Calculated properties

Rb4Ca3CdCl12 (Im-3m) by DFT-LDA -> CBM effective mass 0.45 mₑ
InAl₃Co₂Mn₂ (Fmmm) by PET-OMat-S (machine-learned potential) -> E_form -0.17 eV per atom
B3 AlSb (110) surface, 15.4 Å film by r2SCAN meta-GGA (remark: doubtful: it includes the strain energy of another functional's geometry) -> E_surf 0.65 J/m2
Pb2Bi2Te5 (Cm), (010) surface, 12.7 Å film by HSE06@PBE -> calculated Eg (direct) 1.428 eV
MoW₃S₇Se (P3m1), neutral S-site vacancy (site 7 of 7), 48-atom cell, from the pure elements by PET-OMat-S+D3(BJ) (machine-learned potential) -> formation enthalpy 3.54 eV
Sn2GeSi (C2/m), (110) surface, 18.3 Å film, hydrogen-capped by DFT (PBE) -> CBM depth below vacuum 4.24 eV
Al₄GeO₈ (001) surface (C2/m), 22.8 Å film by DFT-LDA -> ionization potential 6.88 eV
rocksalt KBr (Fm-3m) by DFT (PBEsol) -> volume 35.1 Å3/atom; vs observed: volume 35.94 Å³/atom (diffraction)
zincblende CdO, neutral Cd-site vacancy, 32-atom cell by r2SCAN meta-GGA -> average outward relaxation of the first-neighbor shell around the defect 0.232 angstrom, displacement d_max of the most displaced host atom 0.232 angstrom
AlGa₂As₂Sb (100) surface (Imm2), 4.2 Å film by DFT (PBE) -> ionization potential 5.01 eV
AlCu₂ScO₄ (C2/m) by MACE-MPA-0+D3(BJ) (machine-learned potential) -> incompressibility 155 GPa
PbSi5N8 (R-3m), O substituting for N (next to 1 Pb and 3 Si), 1 in 16 by rVV10 -> calculated max. energy gap near EF 0.613 eV, calculated HOMO-LUMO gap 0.000 eV